First-principles data

Crystal & Space group & System & Functional & Result & experiment \\
\hline
WC & Fm-3m & - & r2SCAN+rVV10 & volume per atom 10.3 Å^3/atom & WC (P-6m2): volume 10.38 Å³/atom (diffraction) \\
ScNiBe2 & C2/m & - & PBE & incompressibility 117 GPa & - \\
cubic barium yttrium tantalate & - & - & r²SCAN & magnetic moment 0.00 μ_B/atom & - \\
lanthanum oxyselenide & I4/mmm & - & r2SCAN+rVV10 & ΔHf -3.43 eV per atom & - \\
U4ZrTi & Pmmm & - & PBE & ΔHf 0.03 eV per atom & - \\
Li5GeN3 & Pmmn & - & HSE06 & computed band-gap energy 3.12 eV & - \\
Ce3Y4O12 & R3 & - & HSE06 & computed band-gap energy 3.87 eV & - \\
Cs2Ag2CrS4 & Ibam & - & r2SCAN+rVV10 & magnetic moment 0.00 μ_B/atom & - \\
YCd2 & I4/mmm & - & r²SCAN & ΔHf -0.31 eV per atom & - \\
Mn5Se6 & R-3m & - & r²SCAN & maximum atomic magnetic moment μ_max 4.32 μ_B; magnetization 0.15 T; Fermi-level spin polarization magnitude 85 %; energy of the lowest non-ferromagnetic order relative to the ferromagnetic state -73 meV per magnetic atom & - \\
LuAuTe2 & P-42_1m & - & r2SCAN+rVV10 & ΔHf -0.93 eV per atom & - \\
LiCaP & P6_3/mmc & - & r2SCANh & computed direct band gap 2.48 eV; ρ 2.24 g/cc; formation energy ΔEcp relative to the most competing phases 25 meV atom⁻¹ & - \\
KB2O3F & P6_3 & - & PBE & magnetic moment 0.00 μ_B/atom & - \\
GaVWO7 & Pm & - & PBE & magnetic moment 0.00 μ_B/atom & - \\
La2O2I & P4/nmm & compare: mixture & RPBE against the same mixture & RPBE formation energy with respect to the mixture of competing phases -30 meV atom⁻¹ & - \\
CoCu2Ga6 & I4/mmm & - & r²SCAN & ΔHf -0.10 eV per atom & - \\